First-principles data

Formula; Symmetry; System; experiment; Functional; Remark; Result
half-Heusler SnPtZr; -; -; -; MS2; -; theoretical E_g (direct) 1.691 eV
Sc2Se2Te; R-3m; -; -; DFT (LDA); -; directional harmonic mean hole mass ⟨1/m_h*⟩⁻¹ 0.256 mₑ
orthorhombic ordered Sn0.25Si0.75O2; #71; -2% biaxial strain in the (001) plane; -; rigid-ion Morse (force field); -; cell volume per atom 9.0 Å³/atom
ScAlN2; R-3m; -1% biaxial strain in the (0001) plane; -; DFT-PBE; -; "directional harmonic mean hole mass ⟨1/m_h*⟩⁻¹ 0.457 mₑ; strain energy E_s 3.380 meV atom⁻¹; avg. in-plane stress (+ = tension) -5.528 GPa"
trigonal ordered Sn0.375Ge0.375Si0.25; #156; +1% biaxial strain in the (11-20) plane; -; DFT-PBE; -; DOS near E_F (about ±0.2 eV) 0.067 states/eV per atom
cubic MgTa3; #223; -; -; DFT-PBE; -; cell volume per atom 18.5 Å³/atom
TiTaAl2; C2/m; +0.75% uniaxial strain along [010]; -; DFT-r2SCAN; -; maximum distance from Ta to its first-shell neighbors 2.878 angstrom
Cs2CO3; P63/mcm; -; -; DFT-r2SCAN; -; directional harmonic mean hole mass ⟨1/m_h*⟩⁻¹ 2.134 mₑ
trigonal MoNbN2; #164; +2.4% biaxial strain in the (10-10) plane; -; PET-MAD-S 1.6 (machine-learned potential); -; cell volume per atom 10.7 Å³/atom
tetragonal Ruddlesden-Popper Hf2Sr3O7; #139; at 10 GPa; -; DFT-PBE; -; "a 4.046 angstrom; c lattice constant 20.55 angstrom; crystal density 7.222 g/cc; average nearest-neighbor distance ⟨d_NN⟩ 2.153 angstrom; shortest bond length from Hf to its first coordination sphere 2.024 angstrom; maximum distance from Hf to its first-shell neighbors 2.055 angstrom"
tetragonal MnRbSb; #129; -; volume = 31.60 Å³/atom (diffraction); PET-OMat-S (machine-learned potential); -; cell volume per atom 33.4 Å³/atom
cubic TiZrSr2O6; #225; -; -; mBJ; -; theoretical bandgap energy 3.38 eV
rhombohedral TaScC2; #166; -; -; DFT-PBEsol; -; "crystal density 9.047 g/cc; average nearest-neighbor distance ⟨d_NN⟩ 2.234 angstrom; a 3.173 angstrom; c lattice constant 15.78 angstrom; Ta-site bond length averaged over the 6 nearest neighbours 2.212 angstrom"
Mg3Cd4O7; R3m; -; -; MACE-MPA-0 (machine-learned potential); -; "stiffness matrix element C44 16.11 GPa; Poisson's ratio (Voigt–Reuss–Hill average) 0.377; longitudinal wave speed c_L in a polycrystal 4.945 km/s; shear sound speed (polycrystalline) 2.201 km/s; elastic-constant Debye temperature T_D 300.4 K"
rhombohedral Cr3Mo3Si2; #155; -3% uniaxial strain along [0001]; -; DFT-PBEsol; -; cell volume per atom 12.7 Å³/atom
tetragonal ordered Ga0.5Al0.5As; #115; -4.5% biaxial strain in the (001) plane, other dimensions held; -; DFT-PBEsol; -; "average nearest-neighbor distance ⟨d_NN⟩ 2.382 angstrom; shortest bond length from Al to its first coordination sphere 2.385 angstrom; maximum distance from Al to its first-shell neighbors 2.387 angstrom"
orthorhombic InRbSe; #63; -; -; WC; -; formation energy per atom -0.60 eV per atom
Zr2S3Se; -; sheet, on the lattice of Mo2S3Se; -; DFT-r2SCAN; -; "average nearest-neighbor distance ⟨d_NN⟩ 2.441 angstrom; thickness excluding van der Waals radii 3.535 angstrom; Zr-site bond length averaged over the 6 nearest neighbours 2.535 angstrom"
trigonal AlGa2P2As; #156; -; -; GFN1-xTB (tight binding); -; incompressibility 66 GPa
rhombohedral CuAl; #166; -; CuAl (η, C2/m): density = 5.31 g/cm³; DFT-PBE; -; "a 2.789 angstrom; c lattice constant 24.97 angstrom; crystal density 5.361 g/cc; average nearest-neighbor distance ⟨d_NN⟩ 2.566 angstrom; shortest bond length from Al to its first coordination sphere 2.566 angstrom; maximum distance from Al to its first-shell neighbors 2.829 angstrom"
orthorhombic tantala; #55; -; Ta2O5 (Amm2): band gap = 4.0 eV (powder, diffuse reflectance); optB88-vdW; -; theoretical E_g (direct) 2.960 eV
polydymite (trinickel tetrasulfide); -; -1.6% biaxial strain in the (001) plane; unstrained Ni3S4 (Fd-3m): volume = 15.10 Å³/atom (diffraction); SevenNet-l3i5 (machine-learned potential); -; cell volume per atom 14.7 Å³/atom
cubic perovskite rubidium zinc fluoride; -; +1% biaxial strain in the (111) plane; -; HSE06@PBE; -; theoretical bandgap energy 6.00 eV
orthorhombic ordered Hf0.5Zr0.5O2; #65; -; -; DFT-PBE; -; formation energy per atom -3.46 eV per atom
HgAl2CSi; P3m1; at 3 GPa; -; DFT (LDA); doubtful; DOS near E_F (about ±0.2 eV) 0.364 states/eV per atom
trigonal HgCdZnSe3; #156; -; -; DFT-r2SCAN; -; incompressibility 54 GPa
tetragonal NiK2O2; #139; -1% biaxial strain in the (001) plane; -; DFT-PBEsol; -; net magnetic moment μ 0.40 μ_B/atom
HgMnSSe; Cm; -; -; TPSS; -; net magnetic moment μ 0.00 μ_B/atom
orthorhombic ZrBaTe6; #38; +3% biaxial strain in the (001) plane, other dimensions held; -; DFT-PBE; -; DOS near E_F (about ±0.2 eV) 0.489 states/eV per atom
Sn2ZrTiO6; R3m; -; -; MACE-MPA-0 (machine-learned potential); without LO-TO splitting; highest optical phonon frequency at Γ 729 cm-1
monoclinic NbTaK6O16; #5; -; -; DFT-PBE; doubtful; electron effective mass 3.81 mₑ
tetragonal Ru5Ta4Ti; #123; -; -; vdW-DF2; -; cell volume per atom 16.7 Å³/atom